Computed values

According to DFT (r2SCAN), LiCuFe4O8 [R3m] has a V/N of 10.3 Å^3/atom.
According to r²SCAN+U, NaMn2O4 [Pnma] has a V/N of 10.1 Å^3/atom.
At the DFT (r2SCAN) level, Cu3Cl4 [P2_1/c] shows a V/N of 21.4 Å^3/atom.
According to DFT (PBE), V4MoBC4 [Cmcm] (no spin) has a V/N of 9.3 Å^3/atom.
According to r²SCAN+rVV10, Ca2BeP2 [Pnma] has a V/N of 20.5 Å^3/atom.
According to DFT (r2SCAN), Co3GeSi2 [Pnma] has a V/N of 12.0 Å^3/atom.
At the DFT (r2SCAN) level, U2TcN2 [I4/mmm] shows a V/N of 14.8 Å^3/atom.
According to DFT (PBE), NaCaP [F-43m] has a V/N of 26.0 Å^3/atom.
At the r²SCAN+D4 level, Sb2Te3 [Pmmn] shows a V/N of 30.7 Å^3/atom. As measured, Sb2Te3 (R-3m) has a volume of 31.24 Å³/atom (diffraction).
According to r²SCAN+rVV10, Na4Be3Si3As2 [Pmm2] has a V/N of 19.3 Å^3/atom.
According to hybrid DFT (HSE06), B2AsP [I-42d] has a V/N of 12.5 Å^3/atom.
At the DFT (r2SCAN) level, Zr2CuAl3 [R-3m] shows a V/N of 16.9 Å^3/atom.
At the r²SCAN+rVV10 level, TlCl [Immm] shows a V/N of 28.5 Å^3/atom. Measurements on TlCl (Pm-3m) find a volume of 29.68 Å³/atom (diffraction).
At the DFT (r2SCAN) level, Ho6OsAu2 [P-62m] shows a V/N of 24.9 Å^3/atom.
According to r²SCAN+D3, OsC3O3I3 [P-1] has a V/N of 24.6 Å^3/atom.
At the DFT (r2SCAN) level, BaLaMoO4 [I4mm] shows a V/N of 15.2 Å^3/atom.